DFT results

## ScP2O2N3 in P21/c, monoclinic
r2SCAN results
formation energy: -1.76 eV/atom

## SrPd7BrF15 in R3, rhombohedral
r2SCAN0 results
formation energy: -1.89 eV/atom

## Sr32RhSn15 in Im-3m, cubic
r2SCAN results
formation energy: -0.68 eV/atom

## SiSeS in P21/c, monoclinic
optB86b-vdW results
formation energy: -0.53 eV/atom

## Zr2SiAsSeS in P-4m2
LDA results
formation energy: -1.24 eV/atom

## CsCuAl3Si in P4/nmm, tetragonal
r2SCAN+rVV10 results
formation energy: -0.16 eV/atom

## KCa2Au4 in I4/mmm, tetragonal
PBEsol results
formation energy: -0.53 eV/atom

## UWC2 in Pnma, orthorhombic
r2SCAN results
formation energy: -0.38 eV/atom

## Ti4Co9Al3 in Pm-3m, cubic
r2SCAN results
formation energy: -0.48 eV/atom

## LiMoN2 in R3m
r2SCAN results
formation energy: -0.62 eV/atom
lab value: LiMoN2 (R3): formation enthalpy = -390 kJ/mol (high-temperature calorimetry)

## Bi4Sb3Cl21 in R3, rhombohedral
r2SCAN+rVV10 results
formation energy: -1.13 eV/atom

## ScInF6 in R-3
r2SCAN0 results
formation energy: -3.65 eV/atom

## ZnMnTeO6 in P312, trigonal
r2SCAN+U results
formation energy: -1.53 eV/atom

## Li3SbAs2O9 in P-3, trigonal
r2SCAN+rVV10 results
formation energy: -1.79 eV/atom

## K2SbH in I4mm, tetragonal
r2SCAN+rVV10 results
formation energy: -0.43 eV/atom

## ordered CuAl5Te0.25S7.75 in P1, triclinic
r2SCAN+rVV10 results
formation energy: -1.14 eV/atom